Calculated properties

| Compound | Space group | Case | Functional | Result | lab value |
|---|---|---|---|---|---|
| monoclinic HfZnMgO4 | Cm, No. 8 | - | DD-RSH-CAM | calculated band gap 6.68 eV | - |
| ZrRu2Si | Fm-3m | -2% uniaxial strain along [001] | PBEsol on HSE06 bands with spin–orbit coupling | electron mobility at 300 K (mean over directions) 86.40 cm²/(V s); electron mobility at 300 K (along the stress) 6.858 cm²/(V s); electron mobility at 300 K (across the stress, on average) 126.2 cm²/(V s); hole mobility at 300 K (mean over directions) 1446 cm²/(V s); hole mobility at 300 K (along the stress) 2433 cm²/(V s); hole mobility at 300 K (across the stress, on average) 953.1 cm²/(V s) | - |
| hexagonal V4WC5 | P-6m2, No. 187 | - | DFT (PBEsol) | volume 9.3 Å³ per atom | - |
| In2GaN3 | P3m1 | - | DFT (PBEsol) | formation energy -0.12 eV per atom | - |
| tetragonal LiAu3Hf2 | P4mm, No. 99 | - | DFT (PBEsol) | lowest optical phonon at the zone centre (negative if imaginary) 53.97 cm⁻¹ | - |
| tetragonal BiAgSr | I4_1md, No. 109 | under an applied pressure of 4 GPa | MACE-MPA-0 (machine-learned potential) | volume 29.2 Å³ per atom | BiAgSr (P63/mmc) at ambient pressure: volume 29.10 Å³/atom (diffraction) |
| Ba3Sb2O8 | R-3m | +2.4% biaxial strain in the (0001) plane | hybrid DFT (HSE06) | volume 18.2 Å³ per atom | - |
| monoclinic BiTl2AsTe4 | P2/m, No. 10 | - | HISS | volume 32.8 Å³ per atom | - |